Crystal, Space group, Case, Functional, Remark, Result, experiment
NaHfGa₈, C2/m, "(010) slab, d_slab = 4.5 Å", PBEsol, -, computed E_gap 0.00 eV, -
InSbSe₃, R3m, "two-dimensional crystal, number of layers: 2", LDA (VWN), -, computed direct band gap 0.787 eV, bulk InSbSe3 (Pnma): band gap 0.92 eV (optical measurement)
Ta₃Fe, Fm-3m, "vanadium-on-tantalum substitution (next to 4 Fe and 4 Ta), site fraction 1/24", r2SCAN, doubtful: it includes the strain energy of another functional's geometry, ΔE_sub 0.21 eV, -
SnGe₃Si₄C₈, R3m, -, PBEsol, -, average volume per atom 11.6 Å³ per atom, -
YIn₃N₄, Pm-3m, "oxygen-on-nitrogen substitution (next to 4 In and 2 Y), site fraction 1/16", r2SCAN, -, lattice parameter a 4.749 Å; average distance from the dopant site to its 6 nearest neighbors 2.423 Å; volume change per atom 1.037 %, -
HfMoN₂, P-6m2, "(11-20) slab, d_slab = 7.4 Å", BLYP, -, work function φ 3.32 eV, -
MoVS₂Se₂, P-6m2, "neutral molybdenum antisite on the vanadium site, 24-atom supercell, elemental reference states", PBE+D3(BJ), -, formation enthalpy 0.05 eV, -
HfTa2O6, I4/mmm, -, PBEsol, -, lattice parameter a 3.537 Å; c lattice constant 14.79 Å; ρ 11.42 g cm⁻³; average nearest-neighbor distance 2.148 Å; minimum nearest-neighbour distance 2.142 Å, -
Ag₂Se (silver(I) selenide), Cmcm, "(100) slab, d_slab = 9.2 Å", HSE06@PBE, -, computed direct band gap 2.162 eV, "bulk Ag2Se (orthorhombic, P212121): band gap 0.15 eV"
chalcostibite copper antimony disulphide, -, -, r2SCAN+D3(BJ), doubtful: it includes the strain energy of another functional's geometry, enthalpy of formation -0.36 eV atom⁻¹, "formation enthalpy -126.9 kJ/mol (powder, 298 K, EMF with a Cu+ solid electrolyte)"
Hf₃ZrSe₈, P2/m, "two-dimensional crystal, 1 ML", HSE06, -, computed direct band gap 1.165 eV, -
Ti2AlN, P63/mmc, "neutral Ti vacancy, 32-atom cell", LDA, -, density of states within about 0.4 eV of the Fermi energy 0.443 states/eV per atom, -
Hf₂Pt₂Se₃STe₄, -, two-dimensional crystal, PBE, "doubtful: the cells may differ in a second way, such as a distortion that only some of them made, so their differences needn't come from the stated change", computed E_gap 0.00 eV, -
fcc zirconium, -, -, PBE, -, average volume per atom 23.2 Å³ per atom, Zr (Im-3m): volume 23.72 Å³/atom (diffraction)
fergusonite YNbO4, C2/c, "(110) surface, 9.6 Å film", PBE, -, ionisation energy 5.43 eV, -
CdHgZnTe₃, Imm2, "(010) slab, d_slab = 9.2 Å", HSE06@PBE, -, computed direct band gap 1.719 eV, -
BN (boron nitride), P-6m2, "two-dimensional crystal, number of layers: 3", r2SCAN+rVV10, -, ionisation energy 6.02 eV, -
ZrSSe, P-3m1, "two-dimensional crystal, number of layers: 2", PBE+D3(BJ), -, computed direct band gap 1.211 eV, -
Bi₂Br₃Cl₃, -, two-dimensional crystal, r2SCAN, doubtful, CBM depth below vacuum 4.20 eV, -
titania(B), -, "(100) slab, d_slab = 5.9 Å", PBE, -, ionisation energy 7.86 eV, "TiO2 (anatase, I41/amd): ionisation energy 7.3 eV (valence band maximum relative to vacuum)"
SnSi₄C₅, P3m1, "neutral silicon antisite on the tin site, 40-atom supercell, elemental reference states", r2SCAN, -, formation enthalpy -3.26 eV, -
3C-aluminium nitride, -, "(110) slab, d_slab = 6.2 Å", HSE06@PBE, -, computed E_gap 3.79 eV, "bulk AlN (zinc blende, F-43m): band gap 5.34 eV (indirect)"
wurtzite cadmium(II) oxide, -, -, HSE06, -, computed largest energy gap near the Fermi level 1.211 eV; computed HOMO-LUMO energy gap ΔEHL 1.211 eV, "CdO (Fm-3m): optical gap 2.1 eV (mostly optical gaps, may exceed electronic gap)"
orthorhombic GeS, Pnma, "sheet, 2 layers", HSE06@PBE, -, computed direct band gap 2.148 eV, "bulk GeS (Pnma): smallest direct gap 1.7 eV (single crystal, 20 K, photoreflectance)"